DFT results

According to HSE06@PBE, the point defect Bi(Sb)^{0} in a sheet of Bi4Sb2Te9 (30-atom cell) has an electron affinity of 4.2 eV. At the GGA-PBE level, the trigonal Pt2Al3 (0001) surface (space group P-3m1, No. 164) (15.7 Å film) shows a density of states within about 0.2 eV of the Fermi level of 0.178 states/eV per atom. At the GGA-PBEsol level, tetragonal Si5C (space group I-4m2, No. 119) shows a density of states within about 0.4 eV of the Fermi level of 0.106 states/eV per atom. At the GGA-PBEsol level, the point defect Ga(Ge) in orthorhombic TaTi3Si3Ge (space group Pmm2, No. 25) (1 in 4) shows a density of states within about 0.4 eV of the Fermi level of 0.603 states/eV per atom. According to SevenNet-0 (machine-learned potential), layered perovskite KLaTiO4 has a volume of 15 Å³/atom. Measurements on it find a volume of 14.20 Å³/atom (298 K, diffraction). At the GGA-PBEsol level, cubic ordered Mg0.25Zn0.75O (space group Pm-3m, No. 221) shows a volume of 10 Å³/atom. According to WC, the rutile WO2 (100) surface (5.0 Å film) has a surface energy of 2.1 J/m2. At the optB88-vdW level, a sheet of BiSbTe3 (space group P2/m) (2 layers) shows an ionization energy of 5.0 eV. At the GGA-PBEsol level, the t-ZrO2 (100) surface (5.4 Å film) shows an electron affinity of 2.2 eV. In the lab, ZrO2 (phase not stated) shows an electron affinity of 2.5 eV. At the r²SCAN level, the point defect B(i)^{0} in B1 HfN (54-atom cell) shows a density of states within about 0.4 eV of the Fermi level of 0.250 states/eV per atom. According to GGA-PBEsol, a (11-20) film of CoNiGeSi3 (about 8 Å thick, with Pt for the outermost Co) has a work function of 4.8 eV. At the GGA-PBEsol level, the B20 CoSi (001) surface (space group P213, No. 198) (4.4 Å film) shows a surface energy of 2.2 J/m2. According to GGA-PBE, PdNiGeSi (space group Pmn21) has a density of states within about 0.2 eV of the Fermi level of 0.289 states/eV per atom. According to HSE06@PBE, monoclinic ordered Hf0.5Zr0.5Br4 (space group P2, No. 3) has a calculated band gap of 4.2 eV. According to r²SCAN, a 2D sheet of Bi2Sb4Te6Se3 has an energy of mixing from Bi2Sb4Te9 and Bi2Sb4Se9 as such sheets of 11.32 meV/atom. At the optB88-vdW level, the point defect P(Se) in orthorhombic SbSeI (space group Pnma, No. 62) (1 in 8) (remark: doubtful: it includes the strain energy of another functional's geometry) shows a substitution energy of 1.7 eV. According to SCAN, Zr3SnSi4S2O14 (space group Pm) has a mean electron effective mass of 0.82 m_e. At the optB88-vdW level, TaNb3S4Se4 (space group P3m1) (remark: doubtful) shows a density of states within about 0.4 eV of the Fermi level of 0.688 states/eV per atom. At the GGA-PBE level, a (11-20) film of GaSb (about 8 Å thick) shows a calculated band gap of 1.0 eV. At the LDA level, rhombohedral InGaSSe (space group R3m, No. 160) shows a mean electron effective mass of 0.10 m_e. According to GGA-PBEsol, MgSb2O6 (space group C2/m) has a volume of 12 Å³/atom. Experiment gives MgSb2O6 (P42/mnm) a volume of 10.97 Å³/atom (diffraction). At the HSE level, the (11-20) surface of Cu2AlGaO4 (space group P-3m1) (7.4 Å film) shows an ionization energy of 5.7 eV. According to GGA-PBEsol, a (110)-oriented film of AlP (about 12 Å thick, with Sb for the outermost P) has a mean distance to the nearest neighbour of 2.386 Å, a height between the outermost atoms of 10.91 Å and a distance from a replaced site to the nearest atom of the rest of the film of 2.568 Å. According to SevenNet-l3i5+D3(BJ) (machine-learned potential), the point defect V(As)^{0} (site 3 of 5) in trigonal Ga6PAs5 (space group P3m1, No. 156) (36-atom cell, from the pure elements) has a formation energy of 2.6 eV. According to GGA-PBEsol, monoclinic MnSe (space group C2/m, No. 12) (under +2% of biaxial strain in the (11-20) plane) has a lattice constant a of 6.596 Å, a lattice constant b of 3.694 Å and a lattice constant c of 3.813 Å. According to GGA-PBE, a (001)-oriented film of TiRuSi (about 7 Å thick (on the ordered crystal's own axes), with Al for the outermost Si) has a work function of 3.7 eV. At the PET-OMAD-S+D3(BJ) (machine-learned potential) level, monoclinic BiSbSe3 (space group Cm, No. 8) shows a volume of 26 Å³/atom. According to LDA, the α-CuV2O6 (100) surface (space group P-1, No. 2) (6.7 Å film) has a mean distance to the nearest neighbour of 1.714 Å, a distance between the film's outermost nuclei of 5.502 Å and a shortest distance between two atoms of 1.648 Å. According to LDA, a 2D sheet of rhombohedral BiSbSe2Te (space group R3m, No. 160) (3 layers) has a calculated band gap of 0.4 eV. Measurements on bulk BiSbSe2Te (phase not stated) find a band gap of 0.3 eV (single crystal, approximate, bulk gap of topological insulator). According to PET-OMat-S (machine-learned potential), orthorhombic MnFe2 (space group Fmmm, No. 69) has a shear modulus (Hill average) of 78.76 GPa, a Young's modulus (Hill average) of 204.4 GPa, a Poisson's ratio (Hill average) of 0.298, a longitudinal speed of sound in a polycrystal of 5.770 km/s, a transverse speed of sound in a polycrystal of 3.097 km/s and an elastic Debye temperature of 459.7 K. According to GGA-PBEsol, monoclinic Ti2MoNiSi4 (space group Pm, No. 6) has a calculated band gap of 0.0 eV. At the HSE level, the (11-20) surface of MgZrN2 (space group R-3m) (9.7 Å film) shows a calculated band gap of 2.4 eV.